formula; symmetry; case; functional; remark; result; measured
orthorhombic Zn3PtCa; Cmcm, #63; (110) face, 20.5 Å film; rev-vdW-DF2; -; density of states within about 0.2 eV of the Fermi level 0.395 states/eV per atom; -
orthorhombic chromium tetraboride; Pnnm, #58; (001) face, 4.2 Å film; r2SCAN meta-GGA; -; "mean distance to the nearest neighbour 1.741 Å; distance between the film's outermost nuclei 2.669 Å; shortest distance between two atoms 1.647 Å"; -
trigonal Al2Ga3InN6; P31m, #157; neutral N vacancy (next to 2 Al, 1 Ga and 1 In), 36-atom cell; DD-r²SCANH; doubtful: the run may have ended in a false, metastable or unconverged electronic or spin state; "calculated widest gap near the Fermi level 2.574 eV; calculated gap between filled and empty levels 0.000 eV; net spin moment of the cell 0.250 μB; largest spin moment on one atom 0.023 μB"; -
tetragonal BiAu2Mg; P4/mmm, #123; -; HSE06 hybrid DFT; doubtful: it includes the strain energy of another functional's geometry; formation energy -0.3 eV/atom; -
orthorhombic germanium disulfide; Fdd2, #43; Fe dopant on a Ge site (site 1 of 2), 1 in 12; DFT (PBEsol); doubtful: it relaxed to a cell whose proportions differ from the given one's by over 8%; substitution energy 1.5 eV; -
tetragonal Zn2Pd5Mg; I4/mmm, #139; (100) face, 6.1 Å film; r²SCAN+D3(BJ)+SOC; doubtful; density of states within about 0.2 eV of the Fermi level 0.308 states/eV per atom; -
orthorhombic ordered W0.75Mo0.25C; Imm2, #44; (100) face, 5.8 Å film; MVS; -; density of states within about 0.2 eV of the Fermi level 0.501 states/eV per atom; -
BaAl2Ti2O8; P-3; Si substituting for Al, 1 in 4; r2SCAN meta-GGA; -; "net spin moment of the cell 1 μB; largest spin moment on one atom 0.573 μB"; -
hexagonal CoSr3C3P3; P63/m, #176; -; r²SCAN+rVV10; -; mean electron effective mass 0.57 m_e; -
tetragonal AuNiPt4; P4/mmm, #123; -; EAM (force field); -; "shear modulus (Hill average) 47.28 GPa; Young's modulus (Hill average) 132.2 GPa; elastic constant C11 337.1 GPa; elastic constant C12 182.7 GPa; elastic constant C13 194.6 GPa; elastic constant C33 211.4 GPa"; -
trigonal Ga6In2Se7S; P3m1, #156; As dopant on a Se site (site 3 of 7), 1 in 21; HSE06+D3(BJ); -; "calculated widest gap near the Fermi level 0.870 eV; calculated gap between filled and empty levels 0.041 eV; largest spin moment on one atom 0.239 μB"; -
hexagonal pentatitanium trisilicide; -; C dopant on a Si site, 16.7% C; r2SCAN meta-GGA; -; "lattice constant a 7.322 Å; lattice constant c 5.072 Å; mean distance from the doped site to its 11 nearest neighbours 2.624 Å; change in volume per atom -4.383 %"; -
tetragonal Zn2HgMg2Se5; I-4m2, #119; -; PBEsol+D3; -; hole mass (harmonic mean over directions) 0.317 m_e; -
cubic Tl3Ca; Pm-3m, #221; (111) face, 22.0 Å film; HISS; -; work function 3.6 eV; -
monoclinic Al2InSe3; C2/m, #12; -; SevenNet-0+D3(BJ) (machine-learned potential); -; "shear modulus (Hill average) 10.91 GPa; Young's modulus (Hill average) 28.68 GPa; highest zone-centre vibration of the computed cell 409.5 cm⁻¹; Poisson's ratio (Hill average) 0.314"; -
hexagonal InNb4B2P; P-6m2, #187; -; DFT (PBEsol); -; calculated band gap 0.0 eV; -
tetragonal Al2CuAgSe4; I-42m, #121; (100) face, 8.4 Å film; HISS+SOC; -; ionization energy 6.5 eV; -
wurtzite gallium nitride; -; Se dopant on a Ga site, 1 in 18; HISS; -; "calculated widest gap near the Fermi level 1.662 eV; calculated gap between filled and empty levels 1.662 eV; net spin moment of the cell 1 μB; largest spin moment on one atom 0.429 μB"; undoped GaN (hexagonal, P63mc): band gap 3.5 eV (0 K)
tetragonal AuCo2Hf5; I4/mcm, #140; Cu dopant on an Au site, 1 in 4; MS-PBEl; -; density of states within about 0.4 eV of the Fermi level 0.936 states/eV per atom; -
SrMgIn3; I-4m2; (100) surface, 4.7 Å film; HSE06 hybrid DFT; -; calculated band gap 0.0 eV; -
Zr2TiNi; P4mm; (110) surface, 8.7 Å film; DFT (PBEsol); -; density of states within about 0.2 eV of the Fermi level 1.163 states/eV per atom; -
BaCuSe2; -; (001) film, about 9 Å thick (on the ordered crystal's own axes), with Te for the outermost Se; DFT (PBEsol); -; density of states within about 0.2 eV of the Fermi level 0.439 states/eV per atom; -
Li2TiF6; P-31m; -; DFT (PBEsol); -; volume 10 Å³/atom; Li2TiF6 (P42/mnm): volume 10.64 Å³/atom (diffraction)
rhombohedral InSbTe2; R3m, #160; (11-20) face, 8.6 Å film; DFT (PBEsol); -; "mean distance to the nearest neighbour 2.918 Å; distance between the film's outermost nuclei 6.593 Å; shortest distance between two atoms 2.812 Å"; -